HSEsol predicts that orthorhombic Al4PtCo2Ru in Cmmm has a density of states within about 0.4 eV of the Fermi energy of 0.223 states/eV per atom.
PBEsol predicts that the (10-10) surface of trigonal Cs3F2Cl in P-3m1 (11.4 Å thin film) has a surface energy per unit area of 0.31 J/m2.
optB88-vdW predicts that substitutional Sb on the Se site in cubic ordered Mg0.25Zn0.75Se in P-43m (1 out of 16) (remark: doubtful: it includes the strain energy of another functional's geometry) has an energy of substitution of 2.91 eV.
OFR2 predicts that monoclinic MnSc2S4 in C2/m has a largest atomic spin magnetic moment of 4.289 μ_B. Experimentally, MnSc2S4 (cubic spinel, Fd-3m) has an ordered moment of 5.27 μB (single crystal, for Mn, 1.38 K, single-crystal neutron diffraction refinement).
r²SCAN+rVV10 gives a neutral Se vacancy defect (next to 2 Mo and 1 Ti) in orthorhombic Mo2TiWSe8 in Pmm2 (24-atom simulation cell, with respect to the elemental phases) a defect formation energy of 2.43 eV.
HSE06 gives a neutral La vacancy in Mg6LaIn2 in P4/mmm (36-atom cell) a density of states within about 0.4 eV of the Fermi energy of 0.339 states/eV per atom.
MS-PBEl gives a neutral Ga interstitial in Sc4GaAl3N8 in Cm (32-atom cell, from the pure elements) (remark: doubtful: it includes the strain energy of another functional's geometry) a defect formation energy of 5.86 eV.
LDA gives C substituting for N in Y2NO in R-3m (1 in 7) (remark: doubtful: it includes the strain energy of another functional's geometry) an energy of substitution of 3.19 eV.
DSH gives substitutional Ge on the Sb site in monoclinic ordered ZnSiAs1.5Sb0.5 in C2 (1 out of 4) a calculated highest occupied to lowest unoccupied eigenvalue gap of 0.000 eV.
r²SCAN+rVV10 predicts that a 2D sheet of rhombohedral TcAg2I6 in R-3 (thickness 1 layer) has a density of states within about 0.2 eV of the Fermi energy of 1.324 states/eV per atom.
HSE06 gives the (001) surface of orthorhombic La2Sb in Pnma (5.2 Å thin film) a density of states within about 0.2 eV of the Fermi energy of 1.420 states/eV per atom.
HSE06 gives monoclinic ordered K0.75Na0.25CuS in C2/m a mixing enthalpy with respect to P63/mmc KCuS and P63/mmc NaCuS of 11.29 meV per atom.
r²SCAN+rVV10 predicts that the (001) surface of orthorhombic Al2AuMg8 in Immm (21.4 Å thin film) (remark: doubtful: it includes the strain energy of another functional's geometry) has a surface energy per unit area of 0.87 J/m2.
PBEsol gives substitutional Zn on the In site in trigonal InNiLa in P31m (1 out of 9) a density of states within about 0.4 eV of the Fermi energy of 0.717 states/eV per atom.
r2SCAN gives SrCa3Zn2 in P4mm a volume per atom of 32.0 Å^3/atom.
AM05 predicts that P substituting for As (site 3 of 3) in In8As7Sb in R3 (1 in 14) (remark: doubtful: the k-points may have missed a band edge, or a crossing of bands) has a calculated highest occupied to lowest unoccupied eigenvalue gap of 0.038 eV.
EAM (force field) predicts that the (11-20) surface of rhombohedral NiPt2Co in R-3m (6.7 Å thin film) has a surface energy per unit area of 2.63 J/m2.
r2SCAN gives the (100) surface of tetragonal Al2ZnPtY in I4mm (12.2 Å thin film) an average nearest-neighbour interatomic distance of 2.587 Å, a slab thickness d between the centres of the outermost atoms of 10.51 Å and a shortest interatomic distance d_min of 2.423 Å.
PBEsol gives a neutral Rh vacancy defect in tetragonal Au2RhSc in P4/mmm (simulation box of 32 atoms) a density of states within about 0.4 eV of the Fermi energy of 0.364 states/eV per atom.
LDA gives a neutral Ge-on-As antisite (site 4 of 4) in a sheet of GeAs2 (simulation box of 48 atoms) (remark: doubtful: the moment doesn't fit the electron count, so bands are partly filled on this k-mesh) a net spin magnetic moment per cell of 0.500 μ_B and a largest atomic spin magnetic moment of 0.236 μ_B.
PBEsol gives substitutional In on the Si site in tetragonal Pd5ScSi in P4/mmm (1 out of 4) an energy of substitution of 2.33 eV.
HISS+SOC predicts that the (100) surface of tetragonal Mg2BaAs2 in I4/mmm (4.3 Å thin film) has a calculated minimum direct band gap of 1.929 eV.
LDA gives a neutral Ti self-interstitial in trigonal Ti6N in P-31m (simulation box of 28 atoms) a density of states within about 0.4 eV of the Fermi energy of 0.993 states/eV per atom.
r2SCAN gives tetragonal InPd6W in P4/mmm a volume per atom of 15.5 Å^3/atom.